Calculated properties

Task: estimate the Boltzmann equation in r2SCAN result for the strontium gallium arsenide SrGa$_4$As$_4$ (P$\bar{3}$m1, trigonal) (temperature: 300, grain: 50).
Answer: r2SCAN BTE lattice thermal conductivity at 300 K, averaged over x, y and z 10.68 W/(m·K), lowest directional κ$_L$ at 300 K (r2SCAN, phonon BTE) 9.10 W/(m·K), ratio of maximum to minimum directional lattice thermal conductivity at 300 K from the Boltzmann transport equation with the r2SCAN functional 1.26, mean ratio of phonon line width to phonon frequency at 300 K (DFT-BTE, r2SCAN) 0.8 %, fractional contribution of intermode tunnelling to κ$_{ph}$ at T = 300 K from the phonon Boltzmann equation in r2SCAN 1 % and lattice thermal conductivity κ$_L$ at 300 K with 50 nm grains (r2SCAN) 5.2 W/(m·K)

Task: estimate the Boltzmann equation in r2SCAN+rVV10 result for BaCdSbF (P4/nmm).
Answer: r2SCAN BTE lattice thermal conductivity at 300 K, averaged over x, y and z 2.51 W/(m·K)

Q: What does Boltzmann equation in r2SCAN give for Ba2Cu2ThS5 (C2/m)?
A: The r2SCAN BTE lattice thermal conductivity at 300 K, averaged over x, y and z is 1.89 W/(m·K).

Task: estimate the Boltzmann equation in r2SCAN result for AlRhB$_2$O$_6$ (R$\bar{3}$, rhombohedral) (temperature: 300, grain: 20).
Answer: r2SCAN BTE lattice thermal conductivity at 300 K, averaged over x, y and z 43.48 W/(m·K), lowest directional κ$_L$ at 300 K (r2SCAN, phonon BTE) 35.30 W/(m·K), ratio of maximum to minimum directional lattice thermal conductivity at 300 K from the Boltzmann transport equation with the r2SCAN functional 1.35, mean ratio of phonon line width to phonon frequency at 300 K (DFT-BTE, r2SCAN) 0.5 %, fractional contribution of intermode tunnelling to κ$_{ph}$ at T = 300 K from the phonon Boltzmann equation in r2SCAN 1 % and lattice thermal conductivity κ$_L$ at 300 K with 20 nm grains (r2SCAN) 10.5 W/(m·K)

Experimentally, NbO2 (I41/a) has a thermal conductivity of 2.9 W/(m K) (film, 52 nm, along c, 295 K, time-domain thermoreflectance).
Q: What does Boltzmann equation in r2SCAN give for the niobium oxide NbO$_2$ (P2$_1$/c, monoclinic) (temperature: 300)?
A: The r2SCAN BTE lattice thermal conductivity at 300 K, averaged over x, y and z is 9.18 W/(m·K).

Task: estimate the Boltzmann equation in r2SCAN result for CaB$_2$C$_2$ (I4/mcm, tetragonal).
Answer: r2SCAN BTE lattice thermal conductivity at 300 K, averaged over x, y and z 34.94 W/(m·K)

Task: estimate the Boltzmann equation in r2SCAN+rVV10 result for Cd$_2$GeSiAs$_4$ (I$\bar{4}$, tetragonal) (temperature: 300, grain: 50).
Answer: r2SCAN BTE lattice thermal conductivity at 300 K, averaged over x, y and z 6.75 W/(m·K) and lattice thermal conductivity at 300 K for a grain size of 50 nm (dispersion-corrected r2SCAN) 2.2 W/(m·K)

Q: What does Boltzmann equation in r2SCAN give for Ca2ScTaO6 (P21/c) (temperature: 300, grain: 20)?
A: The r2SCAN BTE lattice thermal conductivity at 300 K, averaged over x, y and z is 5.01 W/(m·K), the lowest directional κ$_L$ at 300 K (r2SCAN, phonon BTE) is 4.48 W/(m·K), the ratio of maximum to minimum directional lattice thermal conductivity at 300 K from the Boltzmann transport equation with the r2SCAN functional is 1.21, the mean ratio of phonon line width to phonon frequency at 300 K (DFT-BTE, r2SCAN) is 2.2 %, the fractional contribution of intermode tunnelling to κ$_{ph}$ at T = 300 K from the phonon Boltzmann equation in r2SCAN is 12 % and the lattice thermal conductivity κ$_L$ at 300 K with 20 nm grains (r2SCAN) is 2.5 W/(m·K).

Q: What does Boltzmann equation in r2SCAN give for the barium lanthanum zinc sulfide BaLa$_2$ZnS$_5$ (I4/mcm, tetragonal)?
A: The r2SCAN BTE lattice thermal conductivity at 300 K, averaged over x, y and z is 1.39 W/(m·K).

Experimentally, AlF3 (phase not stated) has a thermal conductivity of 0.31 W/(m K) (cross-plane, 0.194-0.544 um film on sapphire).
Task: estimate the Boltzmann equation in r2SCAN result for alpha-AlF$_3$ (R$\bar{3}$c, rhombohedral) (temperature: 300).
Answer: r2SCAN BTE lattice thermal conductivity at 300 K, averaged over x, y and z 20.75 W/(m·K)

Q: What does Boltzmann equation in r2SCAN give for the lanthanum molybdenum oxide La$_6$MoO$_{12}$ (R$\bar{3}$, rhombohedral) (temperature: 300)?
A: The r2SCAN BTE lattice thermal conductivity at 300 K, averaged over x, y and z is 3.00 W/(m·K).

Task: estimate the Boltzmann equation in r2SCAN result for the silver tantalum telluride Ag$_3$TaTe$_4$ (P$\bar{4}$3m, cubic) (temperature: 300).
Answer: r2SCAN BTE lattice thermal conductivity at 300 K, averaged over x, y and z 2.43 W/(m·K), lowest directional κ$_L$ at 300 K (r2SCAN, phonon BTE) 2.43 W/(m·K), ratio of maximum to minimum directional lattice thermal conductivity at 300 K from the Boltzmann transport equation with the r2SCAN functional 1.00, mean ratio of phonon line width to phonon frequency at 300 K (DFT-BTE, r2SCAN) 2.9 % and fractional contribution of intermode tunnelling to κ$_{ph}$ at T = 300 K from the phonon Boltzmann equation in r2SCAN 2 %